Calculated properties

Compound; Space group; Case; Method; Remark; Result; experimental value
Mo7Hf; Im-3m; -; r2SCAN; -; total magnetic moment per atom 0.00 μ_B/atom; -
boron monoselenide; R3m; -; r2SCAN+rVV10; -; "sliding energy barrier 1.00 meV/Å^2; barrier height for layer gliding (at the higher-barrier gap where there are two) 1.00 meV/Å^2"; -
Be8Se9; C2/c; -; r2SCAN+rVV10; -; "calculated density 4.31 g/cm³; energy relative to the most stable decomposition products 49 meV per atom; cohesion energy 4.09 eV atom⁻¹"; -
SnLa6Te7; P2_1; -; r2SCAN+rVV10; -; total magnetic moment per atom 0.00 μ_B/atom; -
W3Te2Se4; Cmcm; (001) surface; r2SCAN+rVV10; -; surface energy 0.19 J m-2; -
BiAs3O6; P4_332; -; PBEsol; -; cell volume per atom 16.5 A^3/atom; -
Al2TiGe (131); Cmcm; -; r2SCAN; -; surface energy 0.81 J m-2; -
Sr4Zn2TaSbO10F2; Cm; (010) surface; r2SCAN; -; surface energy 1.21 J m-2; -
Si2AsH4; R-3; -; DD-RSH-CAM with spin-orbit coupling; -; calculated energy gap 5.16 eV; -
Na2MgO2; Immm; (101) surface; r2SCAN; -; E_vac − E_VBM 2.94 eV; -
Co2AcSi2 (100); P2_1/c; no spin; r2SCAN; -; vacuum work function 4.31 eV; -
titanium dioxide; I4/mmm; -; r2SCAN+U; -; "shear modulus μ 62 GPa; modulus of elasticity 169 GPa"; "TiO2 (P42/mnm): shear modulus = 111.6 GPa (Hill average of measured elastic constants); TiO2 (phase not stated): Young's modulus = 283 GPa (298 K, isotropic average from single-crystal elastic constants)"
GaIrYb; Pnma; -; r2SCAN; -; total magnetic moment per atom 0.00 μ_B/atom; -
yttrium oxyselenide; P-3m1; N at the O position (N_O); the study of a defect (r2SCAN+rVV10, against HSE06's band edges, with one trapped carrier's self-interaction removed); -; defect formation enthalpy at mid-gap EF under the growth conditions most favourable to the defect 0.23 eV; -
ZnSnB2O6; R-3; -; r2SCAN; -; total magnetic moment per atom 0.00 μ_B/atom; -
AlCoYLaO6 (11-3); Pc; no spin; r2SCAN; -; surface energy 1.57 J m-2; -
WTi3C4 (021); Cmmm; -; r2SCAN; -; vacuum work function 3.80 eV; -
Co4Fe3Mn; Im-3m; -; r2SCAN; -; "signed spin polarisation of the current (majority +, minority −) 93 %; minimum plasma frequency over all directions 5.55 eV; largest principal value of the plasma frequency tensor 5.55 eV; ρλ product 14.9 10⁻¹⁶ Ω m²; (ρλ)_min (best transport axis) 14.9 10⁻¹⁶ Ω m²; ρλ along the worst axis 14.9 10⁻¹⁶ Ω m²"; -
In23GdAs8Se24; Cm; -; r2SCAN+rVV10; the magnetic order is undecided; "maximum local magnetic moment 6.99 Bohr magnetons; μ0M 0.05 T; FM stabilisation energy against the most favourable competing order 0.0 meV per magnetic atom"; -
Sn6Ir4Sr; I-42m; -; r2SCAN; -; cell volume per atom 21.8 A^3/atom; -
AlBe3CuO5; P6_3mc; -; r2SCAN; -; "shear modulus μ 126 GPa; modulus of elasticity 315 GPa"; -
Ga3PtNi2 (023); P2_12_12_1; no spin; r2SCAN; -; vacuum work function 4.75 eV; -
Hg2CuTe2I; Cmc2_1; -; r2SCAN+rVV10; -; "shear modulus μ 11 GPa; modulus of elasticity 30 GPa"; -
CdNa3OF3; P4/mmm; -; r2SCAN+rVV10; -; cell volume per atom 12.2 A^3/atom; -
W14O43; P-1; -; HSE06; -; calculated energy gap 1.41 eV; -
Zr2AgH3; P4/nmm; (001) surface; the study of adsorption in BEEF-vdW (on RPBE's structures); -; "BEEF-vdW error estimate for E_ads(H) 0.10 eV; BEEF-vdW error estimate for E_ads(N) 0.36 eV; BEEF-vdW error estimate for the adsorption energy of hydrogen relative to that of nitrogen 0.27 eV"; -
Zr3LaC2N2; R-3m; -; r2SCAN; -; total magnetic moment per atom 0.00 μ_B/atom; -
Zn2TeSe; I-42d; -; HSE06; -; "calculated minimum direct energy gap 2.13 eV; bandgap calculated with spin–orbit coupling (SOC) 1.93 eV; calculated density 5.40 g/cm³; energy relative to the most stable decomposition products 15 meV per atom"; ZnSe0.5Te0.5 (alloy, F-43m): band gap = 2.3 eV
AlGa2Ir2; I4/mmm; -; r2SCAN; -; calculated energy gap 0.00 eV; -
Na3Bi3Se4S2; P-3m1; -; r2SCAN; -; high-frequency dielectric constant ε∞ (r2SCAN) 8.78; -
Li5ScS4; Pmmn; start: r²SCAN; G0W0@r2SCAN; -; "lowest direct Eg^QP (G0W0 from r2SCAN) 5.62 eV; energy of the minimum direct gap above Eg in r²SCAN-based G₀W₀ 0.21 eV"; -
3R-copper aluminum oxide; -; -; an optimally tuned hybrid (PBE-based); -; "optimally tuned short-range exact-exchange fraction 26.0 %; WF spread Ω for the orbital used to tune the hybrid 0.90 Å²"; -